DFT (r2SCAN) gives a (101) film of V5W4Ru (about 9 Å thick ({510} on the underlying cubic axes)) an E_vac − E_F of 3.86 eV.

vdW-DF2 gives La6IrTe2 [P-62m, #189] a mean atomic volume of 34.4 A^3/atom.

DFT (r2SCAN) predicts that NiV2O6 [Amm2, #38] has a mean atomic volume of 14.2 A^3/atom. In the lab, NiV2O6 (P-1) shows a volume of 10.88 Å³/atom (diffraction).

hybrid DFT (HSE06) predicts that LiSr4Ta3O12 [Im-3m, #229] has a mean atomic volume of 13.0 A^3/atom.

OFR2 gives Ni7In3 [C2/m, #12] a mean density of states in a window of roughly ±0.2 eV centred on E_F of 0.785 states/eV per atom.

DFT (r2SCAN) gives Pd3Au2Al [Cmmm] a formation enthalpy of -0.47 eV per atom.

mBEEF gives a neutral Zr vacancy in ScZr2Zn3 [P4/mmm] (24-atom cell, from the pure elements) (remark: doubtful: it includes the strain energy of another functional's geometry) a defect formation energy of 2.19 eV.

HSE12 predicts that an YScAgCu(110) slab [F-43m, #216] (t_film = 4.8 Å) has a calculated E_g of 0.00 eV.

DFT (LDA) gives a (100)-oriented film of TiPd (about 11 Å thick, with nickel in place of the outermost palladium) a mean density of states in a window of roughly ±0.2 eV centred on E_F of 1.326 states/eV per atom.

DFT (r2SCAN) gives a Pb-on-As substitution in Zr4C2SbAs [P-6m2, #187] (site fraction 1/4) a mean density of states in a window of roughly ±0.4 eV centred on E_F of 0.445 states/eV per atom.

DFT (r2SCAN) gives a Li-on-Ag substitution (site 13 of 17) in Ag17Cu3 [P1, #1] (site fraction 1/34) a substitutional energy of -0.48 eV.

optB88-vdW gives W substituting for Ta in Ti3Ta2NbRu6 [P-3m1] (1 in 8) a mean density of states in a window of roughly ±0.4 eV centred on E_F of 1.119 states/eV per atom.

hybrid DFT (HSE06) gives a neutral Cu-on-Pd antisite defect in PdCuAl2 [P4/mmm, #123] (relative to the pure elements, supercell of 32 atoms) (remark: doubtful: it includes the strain energy of another functional's geometry) a defect formation energy of 1.80 eV.

hybrid DFT (HSE06) gives LaY4Se5 [R-3m, #166] a mean density of states in a window of roughly ±0.4 eV centred on E_F of 0.432 states/eV per atom.

DFT-PBEsol predicts that Ga2Al2B2As5P [C2, #5] (remark: doubtful: it relaxed to a cell whose proportions differ from the given one's by over 8%) has a formation enthalpy of -0.11 eV per atom.

HISS predicts that a Pd4Ag(110) slab [Immm, #71] (t_film = 9.0 Å) has a calculated E_g of 0.00 eV.

MS-B86bl gives a freestanding sheet of NbSeTe [R3m, #160] (number of layers: 1) a mean density of states in a window of roughly ±0.2 eV centred on E_F of 0.979 states/eV per atom.

DFT-PBEsol gives a NbPt(100) slab [Pmma, #51] (t_film = 6.9 Å) an E_surf of 2.45 J/m^2.

hybrid DFT (HSE06) gives a Ta2Ge(101) slab [I4/mcm, #140] (t_film = 10.0 Å) a mean density of states in a window of roughly ±0.2 eV centred on E_F of 0.531 states/eV per atom.

hybrid DFT (HSE06) predicts that Rb3KZn2SnPb [Pm, #6] has a mass per unit volume of 3.900 g/cm^3, a ⟨d_NN⟩ of 3.236 Å, a cell length a of 6.988 Å, a b-axis length of 6.678 Å, a lattice parameter c of 7.187 Å and a cell angle beta (conventional cell) of 107.3 degrees.

r2SCANh gives a Se-on-Ge substitution in thortveitite-type Sc2Ge2O7 (site fraction 1/8) a calculated largest spacing between adjacent energy levels near the Fermi level of 4.801 eV and a calculated occupied-unoccupied gap of 4.801 eV.

hybrid DFT (HSE06) predicts that a Pt-on-Pd substitution in PdSe2 [P21/c, #14] (site fraction 1/12) (remark: doubtful: it includes the strain energy of another functional's geometry) has a substitutional energy of -0.08 eV.

PET-OMat-S (machine-learned potential) predicts that La2InGe [Amm2, #38] (remark: without LO-TO splitting) has a highest optical phonon frequency at Γ of 158 cm^-1.

HISS predicts that an InMnF3(010) slab [Ama2, #40] (t_film = 13.5 Å) (remark: not the ground state) has a calculated E_g of 3.78 eV.